LDA run on beta-WB finished: E_f = -0.41 eV atom⁻¹; vs measured: WB (tetragonal, I41/amd): formation enthalpy = -71.1 kJ/mol (298 K)
GGA-PBEsol run on ordered K₀.₅Rb₀.₅LiCdO₂ [#8] finished: conduction-band effective mass = 0.28 m_0
PET-MAD-S 1.6+D3(BJ) (machine-learned potential) run on Rb₂PbZnF₆ [#225], under 7.5 GPa finished: atomic volume = 15.6 Å³ per atom
DSH run on Ta₂O₅ [#65], [001]–[100] shear strain: +3% finished: theoretical energy gap = 4.64 eV; vs measured: Ta2O5 (phase not stated): band gap = 4.0 eV (n-type)
LDA run on tetragonal MoGe₂, -2.4% [100] uniaxial strain finished: atomic volume = 14.5 Å³ per atom; vs measured: unstrained MoGe2 (Pnma): volume = 15.65 Å³/atom (diffraction)
rVV10 run on RuNiZnGa [#216] (remark: without LO-TO splitting) finished: highest-frequency Γ mode without LO–TO splitting = 221 cm^-1
r²SCAN run on Ge₂N₂O [#36], -0.8% equibiaxial strain in (001) finished: unit cell dimension a = 9.255 angstrom, unit-cell edge length b = 5.728 angstrom, c lattice constant = 5.131 angstrom, ρ = 4.621 g/cm3, mean NN distance = 1.782 angstrom, shortest bond length from Ge to its first coordination sphere = 1.755 angstrom; vs measured: Ge2N2O (Cmc21): a = 9.312, b = 5.755, c = 5.105 Å (time-of-flight neutron diffraction, on the paper's own axes)
r²SCAN run on Eu₂FeH₆ [#225] finished: lowest q = 0 optical phonon frequency ν_opt (minus sign if imaginary) = 105.3 cm^-1
r²SCAN run on Hf₃Te [#223] finished: density of states within about 0.2 eV of the Fermi energy = 1.068 states/eV per atom
GW (G0W0@PBE) run on cubic TiAl₃, +0.5% [110] uniaxial strain finished: theoretical energy gap = 0.00 eV; vs measured: unstrained TiAl3 (phase not stated): band gap = 0 eV (metallic, no gap)
r2SCAN+rVV10 run on Lu₂ScInO [#123], cell parameters taken from Y₂ScInO finished: theoretical energy gap = 0.00 eV
GGA-PBEsol run on InAl₂NAs₂ [#8], under 8 GPa finished: density of states within about 0.2 eV of the Fermi energy = 0.106 states/eV per atom
GGA-PBEsol run on chalcopyrite Ga₀.₅Al₀.₅N, -0.75% equibiaxial strain in (001) finished: atomic volume = 10.9 Å³ per atom
r2SCAN+rVV10 run on SnI2 [R-3m] (remark: without LO-TO splitting) finished: highest-frequency Γ mode without LO–TO splitting = 139 cm^-1
r²SCAN run on ZnCAs₂ [#166] finished: theoretical energy gap = 0.00 eV
HSE06+BSE run on Ca₃CdO₄ [#65] finished: refractive index at 589 nm including excitonic effects = 2.066